First-principles data

Q: What does r²SCAN+rVV10 give for Sc2O2S (scandium oxysulphide) (P63/mmc, hexagonal)?
A: The volume is 13 Å^3/atom.
Experiment gives it a volume of 13.43 Å³/atom (diffraction).

Q: What does r²SCAN+U give for Cr2F5 (dichromium pentafluoride) (C2/m, monoclinic)?
A: The volume is 14 Å^3/atom.
In experiments on Cr2F5 (C2/c), the volume is 12.85 Å³/atom (diffraction).

Q: What does r2SCAN meta-GGA give for VRu2Rh (Cmcm) (no spin)?
A: The volume is 13 Å^3/atom.

Q: What does r2SCAN meta-GGA give for ScVNi2Ge2 (P-4m2, tetragonal)?
A: The volume is 15 Å^3/atom.

Q: What does DFT (PBE) give for ErIr3Si2 (Imma, orthorhombic)?
A: The volume is 16 Å^3/atom.

Q: What does r2SCAN meta-GGA give for MnSb2Se4 (C2/m, monoclinic)?
A: The volume is 27 Å^3/atom.

Q: What does DFT (PBE) give for Ag2SrO2 (I41/amd)?
A: The volume is 17 Å^3/atom.

Task: estimate the HSE06 hybrid DFT result for Ba2AcSbO6 (R-3).
Answer: volume 17 Å^3/atom

Q: What does r²SCAN+U give for DyYFe2O6 (Pmc21, orthorhombic)?
A: The volume is 11 Å^3/atom.

Q: What does r2SCAN meta-GGA give for Mg3Rh (C2/m, monoclinic)?
A: The volume is 18 Å^3/atom.
When Mg3Rh (P63cm) is measured, the volume is 18.62 Å³/atom (diffraction).

Q: What does r2SCAN meta-GGA give for CsTl2LaO5 (P4/mmm, tetragonal)?
A: The volume is 17 Å^3/atom.

Task: estimate the r2SCAN meta-GGA result for TiRu7B (Pmma, orthorhombic) (non-spin-polarized).
Answer: volume 13 Å^3/atom

Task: estimate the r2SCAN meta-GGA result for Li3SbS4 (Pmn21).
Answer: volume 22 Å^3/atom

Task: estimate the r2SCAN meta-GGA result for Ca2BeAs2 (Cmce).
Answer: volume 25 Å^3/atom

Task: estimate the r²SCAN+rVV10 result for BiSc2S3Br3 (P21/m, monoclinic).
Answer: volume 27 Å^3/atom

Q: What does DFT (PBE) give for GaPO4 (gallium(III) phosphate) (I-4, tetragonal)?
A: The volume is 16 Å^3/atom.
When GaPO4 (P3121) is measured, the volume is 12.74 Å³/atom (293 K, diffraction).

Task: estimate the vdW-DF3-opt2 result for LiDyS2 (R-3m).
Answer: volume 20 Å^3/atom

Task: estimate the r2SCAN meta-GGA result for V3Ru2Rh4Ga3 (P-3m1, trigonal).
Answer: volume 14 Å^3/atom

Q: What does r2SCAN meta-GGA give for PmCuSi (I41md, tetragonal)?
A: The volume is 20 Å^3/atom.

Q: What does r²SCAN+rVV10 give for Cs5SbS4 (P1, triclinic)?
A: The volume is 44 Å^3/atom.

Task: estimate the DFT (PBE) result for KBiHf2O6 (P21/m, monoclinic).
Answer: volume 14 Å^3/atom

Task: estimate the r²SCAN+rVV10 result for KAuI2 (potassium diiodoaurate(I)) (Pnma, orthorhombic).
Answer: volume 37 Å^3/atom

Q: What does r2SCAN meta-GGA give for KMn4AsS3 (P4/mmm)?
A: The volume is 25 Å^3/atom.

Q: What does r2SCAN meta-GGA give for Ti3Co4SnSi2 (P3m1, trigonal)?
A: The volume is 14 Å^3/atom.

Q: What does r²SCAN+U give for RbVCl3 (Pm-3m, cubic)?
A: The volume is 25 Å^3/atom.
In experiments on RbVCl3 (P63/mmc), the volume is 25.77 Å³/atom (diffraction).

Task: estimate the r²SCAN+rVV10 result for Be4OF6 (C2, monoclinic).
Answer: volume 9 Å^3/atom

Task: estimate the r²SCAN+rVV10 result for Pb3Be3(TeO6)(PO4)2 (P321, trigonal).
Answer: volume 12 Å^3/atom

Q: What does DFT (PBE) give for UMoB4 (Cmmm, orthorhombic)?
A: The volume is 10 Å^3/atom.

Task: estimate the r²SCAN+rVV10 result for KSn2Br5 (I4/mcm, tetragonal).
Answer: volume 31 Å^3/atom

Q: What does r²SCAN+rVV10 give for Ag2ReI6 (I4/mmm, tetragonal)?
A: The volume is 40 Å^3/atom.

Task: estimate the r²SCAN+rVV10 result for LiCuCl2 (C2/m).
Answer: volume 19 Å^3/atom

Task: estimate the r2SCAN meta-GGA result for LaMn2P2 (I4/mmm, tetragonal).
Answer: volume 19 Å^3/atom